Computed values

## orthorhombic TbAl4 intermetallic (Imma), under biaxial strain of -2% in the (001) plane
MACE-MPA-0 (machine-learned potential) results
volume: 18.6 Å^3/atom

## tetragonal SrAgNiAs2 (strontium silver nickel arsenide) (I-4m2), under biaxial strain of -1% in the (001) plane
PBEsol results
remark: without LO-TO splitting
highest Γ-point phonon frequency: 220 cm⁻¹

## cubic Mg3CuO4 (magnesium copper oxide) (Pm-3m), keeping the Mg3CdO4 lattice
MACE-MPA-0 (machine-learned potential) results
isotropic aggregate VP: 6.473 km/s
shear sound speed (polycrystalline): 3.812 km/s
θD from elastic constants: 566.3 K

## ordered W0.5Mo0.5O3, nanosheet
HSEsol results
theoretical minimum direct band gap: 3.352 eV

## trigonal W2Mo intermetallic (P-3m1), under biaxial strain of +1.5% in the (0001) plane
PBE results
D(E) averaged from about 0.2 eV below to about 0.2 eV above EF: 0.499 states/eV per atom
average band velocity magnitude at EF: 7.560 10⁵ m/s
elastic strain energy: 11.19 meV per atom
average in-plane stress (tensile positive): 7.456 GPa

## rock-salt InP (Fm-3m)
PBE results
formation energy: 0.01 eV/atom
experimental value: InP (F-43m): formation enthalpy -70.2 kJ/mol (give or take 0.023, from red phosphorus, at 298 K, by solution calorimetry in liquid tin)

## trigonal MgAg intermetallic (P3m1)
PBEsol results
formation energy: -0.06 eV/atom
experimental value: MgAg (B2, Pm-3m): formation enthalpy -37.6 kJ/mol

## WSeTe, nanosheet, in-plane εxx = εyy = -1%
WC results
directional harmonic mean hole mass ⟨1/mh*⟩⁻¹: 0.580 m_0

## NaInS2 (R-3m), +1% biaxial strain in the (0001) plane
PBEsol results
lattice parameter a: 3.838 angstrom
c-axis length: 19.75 angstrom
D_calc: 3.992 g/cm3
mean NN distance: 2.705 angstrom
d_min(In–first shell): 2.645 angstrom
first-shell In bond distance (max.): 2.645 angstrom
experimental value: unstrained NaInS2 (α-NaFeO2 type, R-3m): a = 3.803, c = 19.89 Å (X-ray diffraction)

## cubic LuNiCd3 intermetallic (Pm-3m)
PBE results
lattice parameter a: 6.717 angstrom

## monoclinic ordered Ge0.5Si2.5N4 (Pm), -1.5% strain applied along the [010] axis
PBE results
volume: 10.9 Å^3/atom

## tetragonal TaAgAl2 intermetallic (I4/mmm), keeping the TaNiAl2 lattice
PBE results
D(E) averaged from about 0.2 eV below to about 0.2 eV above EF: 1.106 states/eV per atom
average band velocity magnitude at EF: 2.334 10⁵ m/s